Calculated properties

A film with its surfaces parallel to the (100) planes of scandium indium nitride (ScIn4N5) (about 7 Å thick ({310} on the underlying cubic axes), with Ga for the outermost In) was studied in DFT-r2SCAN, where its valence band maximum below the vacuum level equals 5.13 eV.
Within M06-SX, a tin-for-gallium substitution (site 2 of 6) in Ga3P2As [P3m1] (1 in 24) (remark: doubtful) is found to have a calculated largest E_g near the Fermi energy of 1.193 eV, a M_tot per cell of 0.000 Bohr magnetons and a highest spin magnetic moment among all atomic sites of 0.000 Bohr magnetons.
The (100) facet of BaSrMg2Bi4 intermetallic [I4mm] (9.3 Å film) was studied in DFT-PBEsol, where its vacuum work function equals 3.60 eV.
Within r²SCAN-L, Mg2PdBi intermetallic [P4/mmm] is found to have an electronic density of states near the Fermi level (within about 0.2 eV) of 0.393 states/eV per atom.
Within r²SCAN+D3(BJ), neutral antisite iodine on the tellurium sublattice (next to 1 Cr and 2 Te) in CrTe2I [C2/m] (24-atom cell, from the pure elements) is found to have a formation energy E_f of 0.35 eV.
Se substituting for P (site 3 of 4) in InGa7P8 [Amm2] (1 in 16) was studied in DFT-r2SCAN, where its lattice parameter along the a axis equals 7.827 Å, its b-axis length equals 7.907 Å, its length of lattice vector c equals 10.95 Å, its average distance from the impurity site to the 4 nearest atoms equals 2.543 Å and its lattice volume change on a per-atom basis equals 1.342 %.
Within GW (G₀W₀@r²SCAN), the neutral oxygen vacancy (site 2 of 6) in scandium zinc aluminum oxide (ScZn3AlO6) [R3m] (33-atom cell) is found to have a calculated largest E_g near the Fermi energy of 4.148 eV and a calculated HOMO-LUMO energy gap ΔE_HL of 4.148 eV.
A film with its surfaces parallel to the (100) planes of WIr3 intermetallic (about 9 Å thick ({0001} on the underlying hexagonal axes), with Rh for the outermost Ir) was studied in DFT-PBEsol, where its mean distance to the closest neighbouring atom equals 2.596 Å, its distance between the outermost atomic planes equals 6.508 Å and its d_NN between a substituted site and the rest of the film equals 2.600 Å.
Mg3PtPd2Ga3 intermetallic [P-62m] was studied in DFT-PBEsol, where its formation enthalpy equals -0.62 eV per atom.
Within DFT-HSE06, the (100) surface of Sc5Co2In4 [Pbam] (7.5 Å film) is found to have a vacuum work function of 3.72 eV.
Within DFT-r2SCAN, the (11-20) surface of AuInSb [P3m1] (8.1 Å film) is found to have an electronic density of states near the Fermi level (within about 0.2 eV) of 0.498 states/eV per atom.
Within DFT-HSE06, indium germanide (In5Ge) [Cmmm] is found to have an electronic density of states near the Fermi level (within about 0.2 eV) of 0.378 states/eV per atom.
A silicon-for-gallium substitution (site 3 of 3) in indium gallium phosphide (InGaP2) [P-4m2] (1 in 8) was studied in DFT-r2SCAN (remark: doubtful), where its M_tot per cell equals 0.027 Bohr magnetons and its highest spin magnetic moment among all atomic sites equals 0.004 Bohr magnetons.
An iron-for-nickel substitution in PtNiCu3 intermetallic [C2] (1 in 7) was studied in DFT-r2SCAN, where its lattice parameter along the a axis equals 4.430 Å, its b-axis length equals 12.96 Å, its length of lattice vector c equals 2.656 Å, its average distance from the impurity site to the 12 nearest atoms equals 2.562 Å and its lattice volume change on a per-atom basis equals 0.664 %.
The neutral bromine vacancy (site 8 of 8) in calcium hafnium thorium bromide (Ca2HfThBr12) [Pmm2] (32-atom cell) was studied in rVV10, where its average outward displacement of the defect's nearest neighbors equals 0.022 Å and its maximum change in position of a host atom equals 0.595 Å.
A freestanding sheet of GaSeF [Pnnm] (1 layer) was studied in r²SCAN+D3(BJ), where its energy of cleavage equals 0.38 J m⁻².
A bismuth-for-lead substitution (next to 6 S) in MgPb3S2Se2 [R3m] (1 in 12) was studied in DFT-PBEsol, where its energy of substitution equals 0.92 eV.
Within HISS, the (100) facet of NbW4Mo2 intermetallic [Fmm2] (7.9 Å film) is found to have a vacuum work function of 4.03 eV.
A rubidium-for-potassium substitution in KHClI [Pm] (1 in 8) was studied in AM05, where its calculated largest E_g near the Fermi energy equals 4.318 eV and its calculated HOMO-LUMO energy gap ΔE_HL equals 4.318 eV.
The (10-11) facet of Fe3Ga2 intermetallic [R-3m] (6.7 Å film) was studied in DFT-HSE06 (remark: doubtful: it includes the strain energy of another functional's geometry), where its surface formation energy equals 1.21 J m⁻².
Within MACE-MPA-0 (machine-learned potential), the neutral strontium vacancy in SrZn3Ga2 intermetallic [P6/mmm] (36-atom cell, from the pure elements) is found to have a formation energy E_f of 1.85 eV.
Mg2SnSiP4 [I-4] was studied in DFT-PBEsol (remark: without LO-TO splitting), where its top zone-centre optical mode equals 461 cm-1.
Within r²SCAN+D4, BaAu3Ga2 intermetallic [P6/mmm] (remark: doubtful) is found to have an electronic density of states near the Fermi level (within about 0.4 eV) of 0.501 states/eV per atom.
Nb3FeNi [Fmmm] was studied in DFT-r2SCAN, where its volume per atom equals 15.6 Å³/atom.
barium strontium tantalum oxide (Ba3SrTa2O9) [P-3m1] was studied in DFT-r2SCAN, where its volume per atom equals 15.6 Å³/atom. In the lab, Ba3SrTa2O9 (P63/mmc) shows a volume of 16.34 Å³/atom (diffraction).
Within DFT-PBEsol, the (0001) surface of IrCo [R-3m] (8.3 Å film) is found to have a net magnetization of 1.04 Bohr magnetons per atom.
Within SCAN, a gallium-for-boron substitution in AlB3N4 [P-43m] (1 in 12) (remark: doubtful: it includes the strain energy of another functional's geometry) is found to have an energy of substitution of 1.83 eV.
A neutral Mg interstitial in MgY2Ni [P4/mmm] (32-atom cell) was studied in DFT-HSE06, where its electronic density of states near the Fermi level (within about 0.4 eV) equals 0.550 states/eV per atom.
Within DFT-HSE06, the (11-20) facet of strontium telluride (SrTe) [P63/mmc] (11.5 Å film) is found to have a mean distance to the closest neighbouring atom of 3.263 Å, a film thickness (nucleus to nucleus) of 9.343 Å and a minimum nearest-neighbour distance of 3.206 Å.
Within DFT-PBEsol, a neutral Ir vacancy (next to 2 Ga and 10 Ir) in Ir2Ga [P2/m] (24-atom cell, Ga-rich) is found to have a formation energy E_f of 1.50 eV.
copper indium sulfide (CuInS2) [Pna21] was studied in DFT-PBEsol, where its shear modulus (VRH average) equals 26.43 GPa, its VRH-averaged elastic modulus E equals 71.00 GPa, its Poisson's ratio (Voigt–Reuss–Hill average) equals 0.343, its longitudinal sound speed in the polycrystalline material equals 4.776 km/s, its speed of sound (shear waves, polycrystal) equals 2.334 km/s and its θ_D^el equals 284.1 K. Measurements on CuInS2 (roquesite, I-42d) find a Debye temperature of 273 K (extrapolated to 0 K).
A neutral Ba-on-Sr antisite in BaSr2CrF8 [P-1] (36-atom cell) was studied in PBEsol+U, where its M_tot per cell equals 12 Bohr magnetons and its highest spin magnetic moment among all atomic sites equals 3.815 Bohr magnetons.